Relaxed structures from a DFT study of Na on B's site in BP (F-43m)

They can include metastable forms and reference structures, such as a clean host or a free molecule. Learned potentials proposed many of the starting structures, and made any amorphous part.

A periodic cell (B26NaP27, charge -2), relaxed in r2SCAN with forces of up to 0.12 eV/Å left:
54
Lattice="-6.8043 0 6.8043 0 6.8043 6.8043 -6.8043 6.8043 0" pbc="T T T"
Na -6.814 6.804 0.757
P -3.4 3.405 3.356
P -5.666 5.673 3.353
P -7.938 7.942 3.353
B -2.265 2.269 4.499
B -4.536 4.542 4.499
B -6.802 6.807 4.503
P -5.681 3.394 5.611
P -7.941 5.669 5.634
P -3.387 5.684 5.612
P -10.218 7.931 5.612
P -5.664 7.945 5.634
P -7.925 10.221 5.612
B -4.511 2.303 6.693
B -2.289 4.509 6.694
B -6.796 4.537 6.772
B -9.074 6.815 6.772
B -4.531 6.8 6.772
B -6.809 9.078 6.772
P -10.205 10.209 7.837
P -7.939 3.399 7.891
P -10.211 5.671 7.893
P -5.666 5.671 7.905
P -7.939 7.943 7.905
P -3.395 7.943 7.893
P -5.666 10.215 7.891
P -12.036 8.382 8.289
P -8.384 12.025 8.302
B -9.062 4.547 9.039
B -4.535 4.538 9.037
B -6.803 6.807 9.045
B -9.071 9.076 9.038
B -4.543 9.067 9.04
B -6.823 2.323 9.084
B -11.288 6.787 9.087
B -2.318 6.828 9.088
B -6.781 11.292 9.085
P -7.93 5.678 10.187
P -10.175 7.923 10.195
P -5.676 7.936 10.187
P -12.491 10.237 10.191
P -7.919 10.181 10.192
P -10.236 12.494 10.196
B -9.055 6.842 11.327
B -11.335 9.08 11.319
B -6.837 9.064 11.327
B -9.075 11.339 11.32
B -13.573 11.355 11.328
B -11.356 13.577 11.328
P -7.943 7.951 12.445
P -12.469 12.469 12.448
P -10.205 10.209 12.451
B -9.074 9.079 13.545
B -11.336 11.34 13.545

A periodic cell (B26NaP27, charge +2), relaxed in r2SCAN with forces of up to 0.13 eV/Å left:
54
Lattice="-6.8043 0 6.8043 0 6.8043 6.8043 -6.8043 6.8043 0" pbc="T T T"
Na -6.829 6.837 0.518
P -3.399 3.403 3.36
P -5.682 5.685 3.376
P -7.921 7.926 3.376
B -2.264 2.268 4.496
B -4.536 4.537 4.496
B -6.802 6.806 4.52
P -5.673 3.42 5.637
P -7.934 5.674 5.649
P -3.418 5.677 5.636
P -10.187 7.933 5.636
P -5.67 7.939 5.649
P -7.932 10.191 5.637
B -4.508 2.293 6.72
B -2.292 4.514 6.72
B -6.799 4.542 6.783
B -9.066 6.808 6.783
B -4.538 6.804 6.782
B -6.806 9.07 6.783
P -7.928 3.407 7.899
P -10.2 5.676 7.899
P -5.674 5.679 7.909
P -7.93 7.933 7.909
P -3.403 7.934 7.898
P -5.676 10.204 7.9
P -10.205 10.209 7.988
P -12.109 8.297 8.223
P -8.293 12.116 8.221
B -9.072 4.534 9.037
B -6.802 6.806 9.048
B -4.531 9.077 9.038
B -6.803 2.302 9.067
B -4.56 4.562 9.075
B -11.309 6.794 9.063
B -2.296 6.814 9.064
B -9.045 9.051 9.073
B -6.797 11.311 9.065
P -7.941 5.665 10.158
P -5.663 7.946 10.158
P -10.177 7.952 10.224
P -12.47 10.239 10.227
P -7.942 10.181 10.225
P -10.235 12.468 10.227
B -6.832 4.554 11.317
B -9.058 6.769 11.312
B -4.551 6.84 11.317
B -11.333 9.084 11.348
B -6.771 9.062 11.312
B -9.078 11.335 11.347
P -8.015 8.021 12.304
P -12.412 12.413 12.327
P -10.207 10.211 12.491
B -9.059 9.063 13.58
B -11.355 11.358 13.582

A periodic cell (B26NaP27, charge +1, atomic moments summing to 0.5 μB), relaxed in r2SCAN with forces of up to 0.10 eV/Å left:
54
Lattice="-6.8043 0 6.8043 0 6.8043 6.8043 -6.8043 6.8043 0" pbc="T T T"
Na -6.361 6.314 0.275
B -2.312 0.061 2.269
B -0.048 2.303 2.259
P -3.417 3.432 3.366
P -5.694 5.702 3.373
P -7.953 7.955 3.384
B -4.528 0.096 4.489
B -2.279 2.305 4.511
B -9.067 4.531 4.536
B -4.553 4.564 4.504
B -6.819 6.827 4.515
P -5.688 3.433 5.634
P -7.942 5.688 5.646
P -3.422 5.702 5.634
P -10.203 7.973 5.65
P -5.68 7.953 5.644
P -7.946 10.23 5.65
B -4.539 2.319 6.741
B -2.3 4.559 6.742
B -6.813 4.555 6.786
B -9.076 6.827 6.778
B -4.55 6.821 6.786
B -6.817 9.087 6.778
P -7.952 3.416 7.901
P -10.211 5.695 7.896
P -5.685 5.691 7.909
P -7.944 7.955 7.912
P -3.417 7.962 7.904
P -5.691 10.226 7.893
P -10.214 10.225 7.961
P -12.263 8.242 8.14
P -8.268 12.263 8.181
B -9.084 4.557 9.041
B -4.55 9.104 9.04
B -4.572 4.559 9.059
B -11.323 6.83 9.07
B -6.811 6.822 9.05
B -9.066 9.073 9.072
B -6.832 11.331 9.076
P -7.955 5.696 10.171
P -10.179 7.936 10.222
P -5.69 7.976 10.168
P -12.496 10.21 10.193
P -7.931 10.183 10.224
P -10.235 12.469 10.218
B -6.848 4.536 11.279
B -9.053 6.825 11.34
B -11.335 9.077 11.33
B -6.818 9.065 11.344
P -12.114 12.152 12.037
P -7.895 7.906 12.475
P -10.161 10.163 12.477
B -9.031 9.036 13.576
B -11.293 11.309 13.564

A periodic cell (B26NaP27, charge +3, net moment 1 μB), relaxed in HSE06 with forces of up to 0.18 eV/Å left:
54
Lattice="-6.8043 0 6.8043 0 6.8043 6.8043 -6.8043 6.8043 0" pbc="T T T"
B -2.284 2.289 0.028
B -4.508 4.517 0.023
B -2.278 0.047 2.27
B -4.529 2.277 2.267
B -0.034 2.286 2.272
B -6.763 4.525 2.271
B -4.518 6.766 2.268
P -3.397 3.406 3.391
P -5.668 5.676 3.409
P -7.931 7.938 3.411
B -4.521 0.044 4.509
B -6.767 2.281 4.509
B -2.266 2.278 4.528
B -9.059 4.54 4.54
B -4.529 4.533 4.527
B -0.028 4.527 4.507
B -6.799 6.807 4.531
B -2.272 6.768 4.511
B -4.535 9.069 4.54
P -5.674 3.421 5.661
P -7.927 5.678 5.659
P -3.416 5.679 5.66
P -10.183 7.934 5.661
P -5.67 7.935 5.659
P -7.925 10.194 5.662
B -4.526 2.276 6.756
B -6.803 4.543 6.795
B -2.269 4.535 6.756
B -9.061 6.803 6.794
B -4.536 6.81 6.794
B -6.795 9.069 6.794
P -7.932 3.423 7.92
P -10.18 5.673 7.918
P -5.673 5.681 7.91
P -7.925 7.933 7.911
P -3.42 7.941 7.921
P -5.668 10.191 7.918
P -10.2 10.208 7.963
P -12.224 8.191 8.198
P -8.185 12.232 8.199
B -9.07 4.535 9.07
B -4.548 4.552 9.05
B -6.799 6.806 9.052
B -9.05 9.06 9.053
P -7.926 5.679 10.17
P -5.673 7.935 10.169
P -10.198 7.966 10.194
P -12.446 10.209 10.192
P -7.951 10.206 10.192
P -10.203 12.446 10.193
P -8.227 8.234 12.182
P -12.155 12.165 12.157
P -10.198 10.206 12.463
Na -6.778 6.783 13.48

A periodic cell (B26NaP27, net moment 2 μB), relaxed in HSE06:
54
Lattice="-6.8043 0 6.8043 0 6.8043 6.8043 -6.8043 6.8043 0" pbc="T T T"
Na -6.815 6.813 0.647
P -3.401 3.404 3.354
P -5.675 5.679 3.365
P -7.93 7.935 3.365
B -2.266 2.27 4.497
B -4.535 4.539 4.497
B -6.803 6.806 4.513
P -5.679 3.411 5.623
P -7.939 5.671 5.638
P -3.406 5.683 5.623
P -10.199 7.931 5.623
P -5.667 7.943 5.638
P -7.926 10.202 5.623
B -4.501 2.307 6.707
B -2.3 4.503 6.707
B -6.798 4.542 6.779
B -9.069 6.811 6.779
B -4.537 6.803 6.779
B -6.807 9.071 6.779
P -7.936 3.405 7.893
P -10.205 5.672 7.893
P -5.67 5.675 7.907
P -7.935 7.938 7.907
P -3.4 7.94 7.893
P -10.205 10.209 7.897
P -5.67 10.208 7.893
P -12.079 8.336 8.246
P -8.334 12.076 8.25
B -9.067 4.542 9.04
B -6.803 6.807 9.048
B -4.539 9.071 9.039
B -6.812 2.321 9.081
B -4.543 4.547 9.054
B -11.291 6.795 9.08
B -2.314 6.818 9.081
B -9.062 9.066 9.053
B -6.793 11.293 9.081
P -7.935 5.673 10.173
P -10.171 7.934 10.213
P -5.67 7.94 10.173
P -12.482 10.244 10.212
P -7.928 10.175 10.212
P -10.24 12.484 10.214
B -6.801 4.554 11.324
B -9.055 6.806 11.322
B -4.552 6.807 11.325
B -11.334 9.081 11.328
B -6.804 9.061 11.323
B -9.075 11.337 11.329
P -7.97 7.977 12.388
P -12.445 12.446 12.395
P -10.205 10.21 12.466
B -9.068 9.073 13.561
B -11.343 11.345 13.561

A periodic cell (B26NaP27), relaxed in HSE06:
54
Lattice="-6.8043 0 6.8043 0 6.8043 6.8043 -6.8043 6.8043 0" pbc="T T T"
Na -6.807 6.809 0.705
P -3.401 3.405 3.338
P -5.69 5.693 3.327
P -7.916 7.92 3.327
B -2.254 2.259 4.463
B -4.548 4.551 4.463
B -6.803 6.807 4.497
P -5.674 3.433 5.607
P -7.932 5.677 5.636
P -3.431 5.681 5.605
P -10.175 7.933 5.605
P -5.674 7.937 5.635
P -7.932 10.181 5.607
B -4.506 2.296 6.652
B -2.296 4.514 6.651
B -6.794 4.548 6.778
B -9.062 6.813 6.778
B -4.544 6.801 6.778
B -6.812 9.066 6.778
P -7.933 3.408 7.887
P -10.202 5.675 7.888
P -5.673 5.678 7.916
P -7.933 7.936 7.916
P -3.404 7.939 7.888
P -5.673 10.206 7.887
P -10.204 10.21 8.031
P -12.043 8.371 8.183
P -8.368 12.045 8.184
B -9.061 4.547 9.035
B -4.545 9.066 9.035
B -6.777 2.331 9.061
B -4.566 4.571 9.102
B -11.281 6.828 9.063
B -6.803 6.807 9.06
B -2.325 6.786 9.063
B -9.04 9.043 9.102
B -6.829 11.282 9.061
P -7.936 5.673 10.187
P -10.171 7.919 10.239
P -5.67 7.94 10.187
P -12.496 10.245 10.239
P -7.914 10.173 10.24
P -10.24 12.499 10.24
B -6.798 4.557 11.336
B -9.054 6.811 11.332
B -4.553 6.803 11.334
B -11.334 9.081 11.338
B -6.808 9.057 11.335
B -9.076 11.337 11.339
P -7.955 7.959 12.434
P -12.457 12.46 12.436
P -10.205 10.209 12.477
B -9.069 9.073 13.553
B -11.342 11.345 13.553

A periodic cell (B26NaP27, charge +2), relaxed in DD-RSH-CAM:
54
Lattice="-6.8043 0 6.8043 0 6.8043 6.8043 -6.8043 6.8043 0" pbc="T T T"
Na -0.441 0.491 0.356
B -6.763 4.503 2.283
B -2.273 4.508 2.262
B -4.517 6.728 2.286
B -6.804 9.089 2.296
P -3.403 3.378 3.39
P -5.678 5.657 3.427
P -7.933 7.913 3.403
B -4.538 4.502 4.539
B -2.29 6.721 4.506
B -6.81 6.792 4.546
B -9.076 9.053 4.53
B -0.02 4.559 4.563
B -4.567 9.099 4.561
P -5.688 3.39 5.676
P -7.951 5.664 5.668
P -3.426 5.655 5.674
P -10.202 7.914 5.659
P -5.684 7.933 5.667
P -7.937 10.18 5.657
B -4.517 2.258 6.768
B -6.815 4.531 6.8
B -2.281 4.498 6.762
B -9.078 6.795 6.81
B -4.555 6.793 6.8
B -6.816 9.058 6.809
B -4.601 11.386 6.813
P -7.937 3.392 7.912
P -10.2 5.651 7.926
P -5.689 5.666 7.928
P -7.943 7.923 7.927
P -3.42 7.92 7.911
P -5.676 10.185 7.925
P -10.226 10.207 7.986
P -12.135 8.173 8.243
P -8.174 12.15 8.196
B -4.57 4.551 9.091
B -6.818 6.795 9.067
B -2.295 6.796 9.085
B -9.064 9.057 9.065
B -4.538 9.058 9.066
P -7.94 5.645 10.179
P -5.674 7.92 10.182
P -10.211 7.987 10.226
P -12.503 10.245 10.244
P -7.983 10.204 10.216
P -10.26 12.477 10.24
B -6.774 9.07 11.303
B -4.581 6.811 11.365
B -9.109 11.351 11.36
P -8.278 8.232 12.08
P -10.277 10.261 12.502
P -12.526 12.498 12.485
B -9.133 9.108 13.58

A periodic cell (B26NaP27, charge +1, net moment 1 μB), relaxed in DD-RSH-CAM:
54
Lattice="-6.8043 0 6.8043 0 6.8043 6.8043 -6.8043 6.8043 0" pbc="T T T"
Na -6.82 6.822 0.688
P -3.4 3.405 3.347
P -5.688 5.692 3.352
P -7.917 7.922 3.353
B -2.259 2.264 4.477
B -4.542 4.545 4.477
B -6.802 6.807 4.514
P -5.673 3.433 5.625
P -7.934 5.675 5.645
P -3.43 5.68 5.622
P -10.175 7.934 5.622
P -5.671 7.939 5.645
P -7.932 10.182 5.624
B -4.5 2.301 6.68
B -2.3 4.508 6.679
B -6.798 4.546 6.787
B -9.063 6.81 6.786
B -4.542 6.804 6.786
B -6.808 9.068 6.787
P -7.93 3.406 7.897
P -10.204 5.677 7.896
P -5.673 5.679 7.916
P -7.932 7.935 7.915
P -3.401 7.937 7.896
P -5.674 10.208 7.896
P -10.204 10.21 8.027
P -12.057 8.355 8.208
P -8.351 12.059 8.209
B -9.067 4.542 9.038
B -4.538 9.072 9.038
B -6.786 2.325 9.072
B -4.567 4.571 9.099
B -11.289 6.817 9.071
B -6.803 6.807 9.058
B -2.318 6.795 9.072
B -9.038 9.043 9.099
B -6.817 11.289 9.071
P -7.939 5.669 10.173
P -10.171 7.934 10.243
P -5.665 7.944 10.173
P -12.483 10.246 10.245
P -7.927 10.174 10.244
P -10.24 12.485 10.246
B -6.819 4.56 11.336
B -9.051 6.787 11.332
B -4.557 6.826 11.335
B -11.332 9.084 11.35
B -6.784 9.056 11.333
B -9.078 11.335 11.351
P -7.957 7.964 12.386
P -12.462 12.463 12.398
P -10.206 10.21 12.49
B -9.056 9.061 13.571
B -11.355 11.359 13.572

A periodic cell (B26NaP27, charge -1, net moment 1 μB), relaxed in DD-RSH-CAM with forces of up to 0.14 eV/Å left:
54
Lattice="-6.8043 0 6.8043 0 6.8043 6.8043 -6.8043 6.8043 0" pbc="T T T"
Na -6.926 6.698 0.69
P -5.671 5.687 3.346
P -7.923 7.938 3.346
P -3.395 3.41 3.351
B -2.255 2.271 4.489
B -4.535 4.551 4.488
B -6.798 6.811 4.503
P -5.666 3.415 5.623
P -7.933 5.677 5.637
P -3.397 5.692 5.608
P -10.195 7.944 5.622
P -5.663 7.946 5.633
P -7.917 10.213 5.609
B -4.49 2.318 6.713
B -2.281 4.522 6.675
B -6.791 4.547 6.777
B -9.063 6.819 6.777
B -4.53 6.806 6.775
B -6.804 9.079 6.775
P -7.932 3.406 7.889
P -10.204 5.676 7.89
P -5.665 5.679 7.909
P -7.93 7.945 7.91
P -3.392 7.943 7.895
P -10.178 10.236 7.916
P -5.667 10.216 7.894
P -12.149 8.267 8.133
P -8.426 11.985 8.319
B -9.058 4.55 9.035
B -4.538 9.072 9.041
B -6.794 2.319 9.067
B -4.545 4.554 9.065
B -11.293 6.813 9.067
B -6.796 6.813 9.052
B -2.319 6.816 9.089
B -9.055 9.065 9.066
B -6.795 11.29 9.085
P -7.928 5.68 10.181
P -10.177 7.927 10.203
P -5.667 7.943 10.19
P -12.488 10.238 10.202
P -7.908 10.175 10.226
P -10.241 12.505 10.229
B -6.775 4.558 11.32
B -9.052 6.833 11.317
B -4.549 6.797 11.34
B -11.331 9.084 11.32
B -6.812 9.063 11.34
B -9.072 11.341 11.335
P -7.952 7.961 12.43
P -12.459 12.464 12.436
P -10.202 10.213 12.464
B -9.067 9.077 13.55
B -11.339 11.346 13.551

A periodic cell (B26NaP27, charge -2), relaxed in DD-RSH-CAM with forces of up to 0.15 eV/Å left:
54
Lattice="-6.8043 0 6.8043 0 6.8043 6.8043 -6.8043 6.8043 0" pbc="T T T"
B -2.296 0.035 2.305
B -6.763 4.511 2.299
P -3.388 3.415 3.364
P -5.65 5.697 3.361
P -7.914 7.956 3.361
B -2.257 2.275 4.514
B -9.065 4.542 4.548
B -4.529 4.548 4.513
B -6.795 6.812 4.515
P -5.662 3.402 5.64
P -3.384 5.688 5.631
P -10.207 7.946 5.641
P -5.658 7.95 5.638
P -7.92 10.223 5.631
P -7.93 5.678 5.651
B -4.541 2.268 6.78
B -6.79 4.545 6.787
B -2.303 4.497 6.751
B -9.064 6.818 6.787
B -4.523 6.809 6.787
B -6.798 9.085 6.786
Na -7.219 13.246 7.165
P -7.923 3.394 7.9
P -10.215 5.684 7.901
P -5.658 5.675 7.917
P -3.375 7.944 7.904
P -7.934 7.95 7.917
P -10.237 10.175 7.881
P -5.663 10.232 7.902
P -12.413 7.999 7.957
P -8.489 11.914 8.48
B -9.057 4.551 9.034
B -4.529 9.079 9.042
B -4.534 4.539 9.062
B -11.316 6.841 9.062
B -6.798 6.811 9.055
B -13.571 9.096 9.061
B -9.068 9.073 9.062
P -7.931 5.676 10.187
P -10.194 7.928 10.175
P -5.661 7.948 10.18
P -12.485 10.22 10.177
P -7.906 10.191 10.217
P -10.228 12.504 10.226
B -9.075 6.848 11.3
B -4.534 6.803 11.328
B -11.328 9.086 11.318
B -6.802 9.084 11.323
B -13.566 11.339 11.307
P -7.988 8.02 12.358
P -12.416 12.438 12.382
P -10.2 10.216 12.468
B -9.067 9.085 13.551
B -11.333 11.346 13.551

A periodic cell (B26NaP27, charge +4), relaxed in DD-RSH-CAM:
54
Lattice="-6.8043 0 6.8043 0 6.8043 6.8043 -6.8043 6.8043 0" pbc="T T T"
B -2.294 2.278 0.06
B -4.528 4.511 0.059
B -2.288 0.046 2.278
B -4.542 2.264 2.29
B -0.059 2.272 2.279
B -6.764 4.517 2.28
B -2.281 4.526 2.291
B -4.536 6.744 2.277
P -3.411 3.395 3.412
P -5.681 5.663 3.426
P -7.946 7.931 3.426
B -4.549 0.026 4.538
B -6.781 2.26 4.538
B -2.281 2.265 4.544
B -4.541 4.526 4.544
B -0.041 4.53 4.537
B -6.814 6.797 4.541
B -2.274 6.765 4.538
B -4.553 9.057 4.531
P -5.693 3.416 5.675
P -7.943 5.668 5.664
P -3.431 5.678 5.675
P -10.195 7.916 5.675
P -5.684 7.925 5.664
P -7.933 10.178 5.675
B -4.552 2.254 6.759
B -6.821 4.537 6.804
B -2.271 4.536 6.76
B -9.073 6.79 6.803
B -4.554 6.804 6.803
B -6.806 9.056 6.804
P -7.947 3.428 7.935
P -10.182 5.663 7.933
P -5.687 5.67 7.917
P -7.94 7.923 7.917
P -3.445 7.93 7.933
P -10.216 10.198 7.944
P -5.68 10.166 7.934
P -12.257 8.16 8.195
P -8.177 12.236 8.198
B -4.554 4.536 9.046
B -9.073 9.057 9.047
B -6.813 6.797 9.055
P -7.929 5.68 10.181
P -5.697 7.914 10.181
P -10.222 7.967 10.18
P -12.45 10.194 10.181
P -7.981 10.203 10.182
P -10.209 12.429 10.18
B -9.073 11.339 11.336
P -8.284 8.272 12.174
P -12.143 12.125 12.17
P -10.215 10.198 12.425
Na -6.814 6.788 13.403

A periodic cell (B26NaP27, charge +3, net moment 1 μB), relaxed in DD-RSH-CAM with forces of up to 0.15 eV/Å left:
54
Lattice="-6.8043 0 6.8043 0 6.8043 6.8043 -6.8043 6.8043 0" pbc="T T T"
B -2.283 2.289 0.029
B -4.509 4.517 0.025
B -2.278 0.048 2.27
B -4.529 2.277 2.268
B -0.035 2.285 2.272
B -6.762 4.526 2.271
B -4.518 6.764 2.268
P -3.397 3.406 3.391
P -5.668 5.676 3.409
P -7.93 7.938 3.411
B -4.522 0.045 4.51
B -6.766 2.28 4.509
B -2.266 2.278 4.528
B -9.059 4.54 4.54
B -4.529 4.533 4.528
B -0.029 4.528 4.508
B -6.799 6.807 4.532
B -2.271 6.766 4.512
B -4.535 9.069 4.54
P -5.674 3.421 5.662
P -7.927 5.678 5.659
P -3.417 5.68 5.66
P -10.182 7.934 5.661
P -5.67 7.934 5.658
P -7.924 10.193 5.662
B -4.527 2.275 6.755
B -6.803 4.544 6.795
B -2.268 4.536 6.755
B -9.061 6.803 6.794
B -4.536 6.811 6.795
B -6.795 9.069 6.794
P -7.931 3.424 7.92
P -10.18 5.673 7.918
P -5.673 5.681 7.91
P -7.925 7.933 7.91
P -3.42 7.941 7.921
P -5.668 10.19 7.918
P -10.2 10.208 7.962
P -12.227 8.188 8.195
P -8.182 12.235 8.197
B -9.071 4.534 9.071
B -4.548 4.552 9.05
B -6.799 6.806 9.051
B -9.05 9.06 9.052
P -7.926 5.679 10.169
P -5.673 7.935 10.168
P -10.197 7.966 10.194
P -12.447 10.209 10.192
P -7.951 10.206 10.192
P -10.203 12.446 10.193
P -8.228 8.235 12.183
P -12.154 12.164 12.157
P -10.198 10.206 12.463
Na -6.778 6.783 13.479

A periodic cell (B26NaP27, net moment 2 μB), relaxed in DD-RSH-CAM:
54
Lattice="-6.8043 0 6.8043 0 6.8043 6.8043 -6.8043 6.8043 0" pbc="T T T"
Na -6.815 6.813 0.652
P -3.401 3.404 3.353
P -5.675 5.679 3.364
P -7.93 7.934 3.365
B -2.266 2.271 4.497
B -4.535 4.539 4.497
B -6.803 6.806 4.513
P -5.679 3.412 5.622
P -7.939 5.67 5.638
P -3.407 5.684 5.622
P -10.199 7.93 5.622
P -5.666 7.943 5.637
P -7.926 10.202 5.622
B -4.501 2.306 6.706
B -2.299 4.503 6.705
B -6.798 4.543 6.779
B -9.069 6.811 6.779
B -4.538 6.803 6.779
B -6.807 9.071 6.779
P -7.936 3.405 7.892
P -10.205 5.672 7.892
P -5.67 5.675 7.907
P -7.935 7.938 7.907
P -3.4 7.941 7.892
P -10.205 10.209 7.898
P -5.669 10.209 7.892
P -12.076 8.339 8.248
P -8.336 12.073 8.253
B -9.067 4.542 9.039
B -6.803 6.807 9.048
B -4.539 9.071 9.039
B -6.813 2.321 9.081
B -4.544 4.547 9.054
B -11.291 6.793 9.08
B -2.314 6.819 9.081
B -9.062 9.066 9.053
B -6.791 11.293 9.081
P -7.935 5.673 10.172
P -10.171 7.934 10.213
P -5.67 7.941 10.172
P -12.482 10.244 10.212
P -7.928 10.175 10.211
P -10.24 12.484 10.214
B -6.801 4.555 11.325
B -9.054 6.806 11.323
B -4.553 6.807 11.325
B -11.334 9.081 11.329
B -6.804 9.06 11.323
B -9.076 11.337 11.329
P -7.965 7.972 12.391
P -12.45 12.45 12.397
P -10.205 10.21 12.466
B -9.066 9.072 13.56
B -11.345 11.347 13.56

A periodic cell (B26NaP27), relaxed in DD-RSH-CAM with forces of up to 0.14 eV/Å left:
54
Lattice="-6.8043 0 6.8043 0 6.8043 6.8043 -6.8043 6.8043 0" pbc="T T T"
Na -6.807 6.808 0.742
P -3.402 3.405 3.333
P -5.69 5.694 3.324
P -7.915 7.92 3.324
B -2.254 2.26 4.46
B -4.548 4.551 4.46
B -6.803 6.806 4.495
P -5.674 3.433 5.605
P -7.932 5.677 5.633
P -3.432 5.682 5.603
P -10.174 7.932 5.603
P -5.675 7.937 5.632
P -7.931 10.18 5.605
B -4.508 2.292 6.643
B -2.293 4.517 6.641
B -6.796 4.547 6.777
B -9.063 6.812 6.778
B -4.544 6.802 6.778
B -6.81 9.067 6.778
P -7.934 3.406 7.885
P -10.204 5.673 7.886
P -5.672 5.677 7.912
P -7.934 7.937 7.912
P -3.401 7.94 7.886
P -5.672 10.208 7.886
P -10.204 10.21 8.029
P -12.035 8.38 8.19
P -8.377 12.036 8.192
B -9.06 4.549 9.034
B -4.547 9.064 9.033
B -6.78 2.334 9.061
B -4.567 4.571 9.102
B -11.279 6.825 9.062
B -6.803 6.807 9.057
B -2.327 6.788 9.063
B -9.039 9.042 9.102
B -6.827 11.28 9.061
P -7.935 5.675 10.186
P -10.169 7.917 10.239
P -5.671 7.94 10.187
P -12.498 10.248 10.239
P -7.912 10.17 10.239
P -10.242 12.501 10.24
B -6.798 4.562 11.34
B -9.048 6.812 11.338
B -4.558 6.802 11.339
B -11.335 9.081 11.336
B -6.808 9.052 11.341
B -9.075 11.338 11.336
P -7.94 7.945 12.446
P -12.471 12.473 12.447
P -10.205 10.209 12.471
B -9.066 9.071 13.55
B -11.344 11.347 13.549

A periodic cell (B26NaP27, charge +1, atomic moments summing to 0.6 μB), relaxed in r2SCAN with forces of up to 0.12 eV/Å left:
54
Lattice="-6.8043 0 6.8043 0 6.8043 6.8043 -6.8043 6.8043 0" pbc="T T T"
B -4.561 4.571 0.017
B -6.75 4.547 2.267
B -2.247 4.478 2.263
B -4.483 6.716 2.314
B -6.785 9.067 2.31
P -3.391 3.358 3.398
P -5.642 5.649 3.435
P -7.92 7.907 3.405
B -9.074 4.541 4.537
B -2.282 6.632 4.52
B -6.787 6.785 4.549
B -9.059 9.039 4.542
B -4.537 4.464 4.551
B -4.552 9.099 4.581
B -6.789 11.327 4.559
P -5.689 3.346 5.688
P -3.416 5.6 5.685
P -7.93 5.653 5.668
P -10.189 7.899 5.671
P -5.665 7.924 5.675
P -7.922 10.173 5.667
Na -7.039 0.648 6.821
B -6.798 4.513 6.804
B -9.053 6.784 6.819
B -4.532 6.777 6.801
B -11.308 9.037 6.805
B -6.79 9.058 6.816
B -2.34 9.098 6.777
B -9.058 11.294 6.793
P -7.915 3.358 7.91
P -10.17 5.645 7.949
P -5.664 5.646 7.932
P -7.92 7.922 7.935
P -3.404 7.916 7.92
P -5.656 10.199 7.935
P -10.191 10.198 7.955
P -8.029 12.326 8.043
P -12.124 8.11 8.282
B -6.8 6.775 9.07
B -4.531 9.047 9.069
B -9.012 9.092 9.063
B -11.334 11.338 9.085
B -9.066 13.6 9.068
P -7.915 5.609 10.185
P -5.669 7.91 10.19
P -12.475 10.224 10.23
P -7.894 10.255 10.175
P -10.214 12.487 10.216
P -10.101 8.028 10.308
B -6.815 9.076 11.272
B -11.348 13.591 11.349
P -8.432 8.29 11.968
P -10.257 10.27 12.507
P -12.463 12.443 12.455

A periodic cell (B26NaP27, charge -1, atomic moments summing to 0.6 μB), relaxed in r2SCAN with forces of up to 0.34 eV/Å left:
54
Lattice="-6.8043 0 6.8043 0 6.8043 6.8043 -6.8043 6.8043 0" pbc="T T T"
B -4.503 2.275 2.253
B -6.728 4.52 2.293
B -9.086 6.819 2.319
P -3.366 3.415 3.385
P -5.637 5.69 3.385
P -7.902 7.947 3.393
B -6.728 2.317 4.494
B -4.498 4.553 4.531
B -11.328 6.808 4.548
B -6.777 6.809 4.536
B -9.044 9.08 4.535
B -9.051 4.541 4.559
P -5.621 3.415 5.663
P -7.911 5.68 5.667
P -3.363 5.693 5.66
P -10.186 7.948 5.664
P -5.639 7.949 5.659
P -7.897 10.217 5.66
B -9.066 2.311 6.776
B -6.773 4.541 6.8
B -9.051 6.813 6.804
B -4.508 6.809 6.803
B -11.317 9.075 6.802
B -6.779 9.076 6.805
B -9.07 11.311 6.79
Na -0.561 6.689 6.924
P -7.906 3.403 7.924
P -10.2 5.681 7.919
P -5.643 5.676 7.932
P -7.912 7.942 7.932
P -3.36 7.943 7.917
P -10.208 10.179 7.934
P -5.637 10.223 7.913
P -12.405 7.998 7.969
P -8.302 12.038 8.383
B -9.043 4.552 9.052
B -11.326 6.823 9.06
B -6.774 6.813 9.07
B -13.565 9.087 9.075
B -9.049 9.058 9.082
B -11.331 11.343 9.083
P -7.909 5.675 10.194
P -10.211 7.91 10.178
P -5.626 7.947 10.192
P -12.476 10.21 10.202
P -7.889 10.187 10.236
P -10.221 12.491 10.249
B -9.075 6.837 11.28
B -11.315 9.081 11.335
B -13.552 11.343 11.324
P -8.13 8.226 12.172
P -12.41 12.447 12.414
P -10.2 10.229 12.492
B -11.325 11.358 13.574
